Computed values

| crystal | symmetry | case | functional | remark | result | measured |
|---|---|---|---|---|---|---|
| CePd2Si2 | I4/mmm, no. 139 | - | PW91 | - | largest local magnetic moment (spin contribution) 0.313 μ_B | ordered moment = 0.7 μB (for Ce) |
| Li-Be-Bi compound LiBeBi | No. 129 | - | DFT (PBE) | - | directionally averaged hole effective mass (harmonic mean) 0.157 m_0 | - |
| iron nickel oxide (Fe$_{3}$Ni$_{3}$O$_{8}$) | No. 44 | uniaxially strained by +1.6% along [001], zero transverse strain | DFT (PBEsol) | doubtful | magnetic moment 0.43 μ_B/atom | - |
| Li$_{2}$H$_{2}$SbCl | No. 6 | at 2.5 gigapascals | TASK | - | calculated bandgap energy 0.67 eV | - |
| SbVBr$_{8}$ | No. 3 | -4.5% (010) biaxial strain | SevenNet-l3i5+D3(BJ) (machine-learned potential) | - | volume 29.7 Å^3/atom | - |
| wurtzite InN | No. 186 | -1% (11$\bar{2}$0) biaxial strain | GFN1-xTB (tight binding) | without LO-TO splitting | highest-frequency Γ mode without LO–TO splitting 437 cm⁻¹ | InN (F-43m): highest zone-centre phonon = 457 cm⁻¹ (film, Raman scattering) |
| SrBiO$_{2}$I | No. 63 | -0.5% (010) biaxial strain | DFT (PBEsol) | - | lowest zone-centre optic mode frequency (negative when imaginary) 55.85 cm⁻¹; average high-frequency dielectric constant 5.070; n$_{avg}$ (long-wavelength limit, mean over directions) 2.252 | - |
| Li$_{3}$SeS$_{2}$ | No. 123 | at 20 gigapascals | DFT (PBE) | - | electronic density of states near the Fermi level (within about 0.2 eV) 0.232 states/eV per atom | - |
| tungsten vanadium oxide (WVO$_{4}$) | No. 51 | uniaxial [100] strain of +0.5% | DFT (PBE) | - | first-shell W bond distance (max.) 1.994 angstrom; mean strain normal to the load axis -0.214 % | - |
| GaN | - | sheet | PBEsol+D3 | - | E$_{vac}$ − E$_{VBM}$ 5.42 eV | - |
| zinc selenide (ZnSe) | No. 216 | lattice parameters set to ZnS values | r2SCAN meta-GGA | - | polycrystalline shear modulus in the Voigt-Reuss-Hill approximation 26.59 GPa; VRH-averaged elastic modulus E 74.32 GPa; elastic modulus C$_{11}$ 139.2 GPa; elastic modulus C$_{12}$ 112.2 GPa; elastic modulus C$_{44}$ 41.74 GPa | unstrained ZnSe (F-43m): shear modulus = 29.1 GPa, C11 = 88.3 GPa (average of literature data); unstrained ZnSe (cubic, F-43m): C44 = 44.05 GPa (single crystal, 298 K); unstrained ZnSe (zinc blende, F-43m): C12 = 52.4 GPa; unstrained ZnSe (zincblende, F-43m): Young's modulus = 67 GPa |
| MgZn2In2O6 | R3m | +0.8% biaxial strain in the (0001) plane | MACE-MPA-0+D3(BJ) (machine-learned potential) | - | strain energy E$_{s}$ 1.419 meV per atom; mean biaxial stress (tension positive) 2.153 GPa | - |
| BiPb2NbO6 | Pmm2 | - | r2SCAN meta-GGA | - | heat of formation -1.82 eV/atom | - |
| Ba2ZrTiO6 | P4/mmm | +2% uniaxial strain along [110], other dimensions held | DFT (PBE) | - | calculated bandgap energy 1.69 eV | unstrained Ba2ZrTiO6 (alloy, Pm-3m): band gap = 3.3 eV (diffuse reflectance) |
| HgV2P4O14 | P-1 | - | DFT (PBE) | - | heat of formation -2.08 eV/atom | - |
| MgZn2S3 | P3m1 | - | MACE-MPA-0 (machine-learned potential) | - | heat of formation -1.00 eV/atom | - |